PbSrRu2O6 [#225]
functional: PBE
remark: doubtful: the run may have ended in a false, metastable or unconverged electronic or spin state
net magnetic moment μ: 0.0 μB/atom

NiBr2 (nickel dibromide), free-standing 2D crystal
functional: LDA
net magnetic moment μ: 0.7 μB/atom

Sr2HfRuO6 [#127]
functional: PBEsol
net magnetic moment μ: 0.2 μB/atom

VTaO4 [#115]
functional: PBE
net magnetic moment μ: 0.3 μB/atom

Fe7Co [#10], biaxial ε∥ = -0.8%, (100) plane
functional: PBE
net magnetic moment μ: 2.3 μB/atom

LiFeNb2O6 [Pmm2], at 8 GPa
functional: rSCAN
net magnetic moment μ: 0.3 μB/atom

SrFeCO2 [P4/mmm], +1.5% uniaxial strain along [001]
functional: LDA
net magnetic moment μ: 0.3 μB/atom

VTe2 (vanadium ditelluride), free-standing 2D crystal
functional: revPBE
net magnetic moment μ: 0.3 μB/atom

L10 FePd [P4/mmm]
functional: RPBE
net magnetic moment μ: 1.7 μB/atom
lab value: FePd (alloy, Fm-3m): saturation moment per atom 1.685 μB (magnetic induction)

BiSmCuO4 [#107]
functional: PBEsol
net magnetic moment μ: 0.7 μB/atom

K2Co2O3 [#14]
functional: r2SCAN
net magnetic moment μ: 0.0 μB/atom

Hg2Mn2N [Cmmm]
functional: AM05
net magnetic moment μ: 0.0 μB/atom

SrMn2As2 [#164]
functional: rev-vdW-DF2
remark: not the ground state
net magnetic moment μ: 0.9 μB/atom

Mn2Co4GeSb [#166], biaxial ε∥ = -1%, (0001) plane
functional: PBEsol
net magnetic moment μ: 1.3 μB/atom

TaMnRuAl [#216]
functional: PBE
net magnetic moment μ: 0.2 μB/atom

TiMo3S5Te3 [#156]
functional: PBE
net magnetic moment μ: 0.0 μB/atom